Calculated properties

CsKPdCl4 (space group No. 47) (-3% biaxial strain in the (001) plane) was studied in DFT-PBEsol, where its energy difference ΔE with respect to the unstrained lattice equals 5.145 meV per atom and its average in-plane normal stress (+ tensile, − compressive) equals -0.900 GPa.
xenon dichloride (space group No. 139) was studied in HSE06+D3 (remark: doubtful: two programs disagree under rVV10), where its Cl-site bond distance averaged over the first neighbor shell equals 1.971 angstrom.
Sr2LaTaO6 (space group No. 148) (on the lattice of Ca2LaTaO6) was studied in DFT-r2SCAN, where its lowest optical-branch frequency at the BZ center (negative for an imaginary mode) equals 10.68 1/cm.
Within DFT-HSE06, Sc2BiSe (space group R-3m) (remark: without LO-TO splitting) is found to have a highest-frequency Γ mode without LO–TO splitting of 229 1/cm.
Within MACE-MPA-0 (machine-learned potential), LiTaO3 (space group P-1) is found to have a ΔEf of -2.8 eV per atom. In the lab, LiTaO3 (rhombohedral, R3c) shows a formation enthalpy of -1416 kJ/mol (powder, 298 K, oxide melt solution calorimetry with thermochemical cycle).
Within DFT-PBEsol, SrSnF6 (space group No. 225) (remark: without LO-TO splitting) is found to have a highest-frequency Γ mode without LO–TO splitting of 601 1/cm.
Within WC, Mg2GaSn (space group No. 139) (on the lattice of Mg2AlSn) is found to have a density of states N(E) averaged over approximately EF ± 0.2 eV of 0.412 states/eV per atom and a mean Fermi speed of 12.57 10⁵ m/s.
Within DFT-HSE06, Na2LaBiSe2S2 (space group No. 10) (remark: doubtful: it includes the strain energy of another functional's geometry) is found to have an excess enthalpy over a mechanical mixture of P2/m Na2LaBiS4 and P2/m Na2LaBiSe4 of 21.40 meV per atom.
Ba2Ag2S2Se (space group No. 12) (+3% biaxial strain in the (001) plane, other dimensions held) was studied in DSH, where its computed smallest valence-to-conduction band gap at the same k-point equals 2.625 eV.
Within DFT-HSE06, LiNO2 (space group No. 44) is found to have an atomic volume of 10 A^3/atom.
Within DFT-HSE06, KNaLiAlH6 (space group No. 216) is found to have a computed E_gap of 3.6 eV.
magnesium hexafluorostannate (space group No. 149) was studied in G0W0+BSE, where its exciton binding energy (lowest direct state) equals 2.428 eV, its energy of the first bright exciton equals 7.122 eV and its RI at 589 nm (incl. excitons) equals 1.456.
Rh6AsP3 (space group Fmm2) was studied in DFT-r2SCAN (remark: doubtful: the cell and its end members may not have kept one structure), where its excess enthalpy over a mechanical mixture of P-4m2 Rh3P2 and P-4m2 Rh3As2 equals 0.988 meV per atom.
Ta3Mn3Ir3Al2Tl (space group No. 44) (-0.75% biaxial strain in the (001) plane) was studied in DFT-PBEsol, where its energy difference ΔE with respect to the unstrained lattice equals 1.919 meV per atom and its average in-plane normal stress (+ tensile, − compressive) equals -2.841 GPa.
RbNaSb2S4 (space group No. 5) was studied in DFT-HSE06, where its atomic volume equals 30 A^3/atom.
rock-salt CdS (space group Fm-3m) (-0.5% biaxial strain in the (110) plane) was studied in DFT-r2SCAN, where its lowest optical-branch frequency at the BZ center (negative for an imaginary mode) equals 138.1 1/cm.